Zn5S4Se (space group R3m) | PET-OMat-S (machine-learned potential) | bulk elastic modulus: 67 GPa
ZrRuNiSi2 (space group I-4m2) | DFT (PBE) | bulk elastic modulus: 183 GPa
K$_3$P (space group P6$_3$/mmc, hexagonal) | DFT (PBEsol) | bulk elastic modulus: 15 GPa
wurtzite HgS | PET-OMAD-S (machine-learned potential) | bulk elastic modulus: 58 GPa; vs measured: HgS (P3221): bulk modulus = 19.4 GPa (powder, high-pressure X-ray diffraction to 20 GPa)
antiperovskite GaCr$_3$N | MACE-MPA-0 (machine-learned potential) | bulk elastic modulus: 211 GPa
TaScO$_4$ (space group P2$_1$/c, monoclinic) | SevenNet-l3i5 (machine-learned potential) | bulk elastic modulus: 195 GPa
ferroelectric orthorhombic HfO$_2$ | DFT (PBEsol) | bulk elastic modulus: 231 GPa; vs measured: HfO2 (PbCl2 type, Pnma): bulk modulus = 340 GPa
AlInPSb (space group Pmm2, orthorhombic), on the lattice of InGaPSb | DFT (LDA) | bulk elastic modulus: 64 GPa
BaScBO3F2 (space group P-62c) | DFT (r2SCAN) | bulk elastic modulus: 69 GPa
Hg$_4$MgSSe$_4$ (space group Imm2, orthorhombic) | PET-MAD-S 1.6+D3(BJ) (machine-learned potential) | bulk elastic modulus: 50 GPa
B20 CoSi (space group P2$_1$3, cubic) | DFT (LDA) | bulk elastic modulus: 253 GPa; vs measured: bulk modulus = 207 GPa
face-centered cubic Ir | CHGNet 0.3.0 (machine-learned potential) | bulk elastic modulus: 351 GPa; vs measured: bulk modulus = 364 GPa
ordered CrSe$_{0.5}$Te$_{0.5}$ (space group P-3m1, trigonal) | PET-OMat-S (machine-learned potential) | bulk elastic modulus: 58 GPa
L12 GaPt$_3$ | DFT (PBE) | bulk elastic modulus: 216 GPa
Mg$_2$Cd$_4$S$_5$Te (space group P3m1, trigonal) | PET-MAD-S 1.6+D3(BJ) (machine-learned potential) | bulk elastic modulus: 56 GPa
wurtzite GaAs (space group P6$_3$mc, hexagonal), on the lattice of AlAs | MACE-MPA-0 (machine-learned potential) | bulk elastic modulus: 70 GPa; vs measured: unstrained GaAs (F-43m): bulk modulus = 74.8 GPa (single crystal, 300 K, from single-crystal elastic constants)
ScAlO$_3$ (space group P3m1, trigonal) | MACE-MPA-0 (machine-learned potential) | bulk elastic modulus: 87 GPa; vs measured: ScAlO3 (Pnma): bulk modulus = 218 GPa (isothermal equation of state from diffraction to 5.2 GPa)
brucite MgH$_2$O$_2$ (space group P-3m1, trigonal) | r²SCAN+rVV10 | bulk elastic modulus: 64 GPa; vs measured: bulk modulus = 36.7 GPa (brucite (CdI2-type, trigonal), single crystal, 300 K, Brillouin spectroscopy)
Al$_2$Ga$_3$P$_2$Sb$_3$ (space group R3m, rhombohedral) | PET-OMAD-S (machine-learned potential) | bulk elastic modulus: 60 GPa
cubic CsSnBr3 (space group Pm-3m) | DFT (PBE) | bulk elastic modulus: 19 GPa
rock-salt LaAs (space group Fm-3m, cubic) | PET-OMAD-S (machine-learned potential) | bulk elastic modulus: 75 GPa; vs measured: bulk modulus = 92 GPa
LiCuIBr (space group R3m) | DFT (PBE) | bulk elastic modulus: 26 GPa
Ga$_6$ScAlN$_8$ (space group C2/m, monoclinic) | PET-OMat-S (machine-learned potential) | bulk elastic modulus: 205 GPa
bcc Fe (space group Im-3m, cubic) | DFT (PBE) | bulk elastic modulus: 194 GPa; vs measured: bulk modulus = 166.9 GPa (single crystal, from literature single-crystal elastic constants)